DFT results

At the DFT (PBE) level, antifluorite sodium telluride (ε_[110] = -0.8%, uniaxial) shows a theoretical energy band gap of 1.85 eV.
At the PBE+D3(BJ) level, wurtzite aluminum nitride [P6_3mc] (pressure: 4.5 GPa) shows a harmonic average of the effective mass of holes over crystal directions of 0.678 m_e.
According to r2SCAN meta-GGA, α-germanium telluride [R3m] has a volume of 27.9 Å3/atom. As measured, GeTe (Fm-3m) has a volume of 26.81 Å³/atom (diffraction).
At the PW91 level, Lu3N4Ti [Pm-3m] (remark: doubtful) shows a D(E) averaged from about 0.4 eV below to about 0.4 eV above E_F of 0.183 states/eV per atom.
According to DFT (PBEsol), Ga3NiRu2 [P-3m1] has a D(E) averaged from about 0.4 eV below to about 0.4 eV above E_F of 0.281 states/eV per atom, a shear modulus (VRH average) of 89.30 GPa, a Hill-averaged Young's modulus of 234.8 GPa, a max. Γ phonon freq. (computed cell) of 254.2 1/cm, an energy of mixing ΔE_mix (reference states: RuGa and NiGa, both in space group Pm-3m) of -37.60 meV atom⁻¹ and a ν_H of 0.315.
At the DFT (PBEsol) level, AuSn3 [Pm-3m] shows a volumetric mass density of 9.708 g/cm3, a ⟨d_NN⟩ of 3.222 Å, a lattice parameter a of 4.557 Å and a ⟨d_NN⟩ (Sn site, 12-fold coordination) of 3.222 Å.
According to TASK, half-Heusler NiSiTi has a harmonic average of the effective mass of holes over crystal directions of 0.918 m_e.
According to DFT (PBEsol), Ru4Si3Ti [Im-3m] has an enthalpy of formation of -0.81 eV/atom.